compound & symmetry & theory & cell volume per atom [Å3/atom] & experiment \\
\hline
3C-SiC & F-43m & r²SCAN & 10.3 & volume 10.35 Å³/atom (diffraction) \\
HfW$_{2}$O$_{8}$ & P$\bar{3}$m1, No. 164 & rev-vdW-DF2 & 16.2 & - \\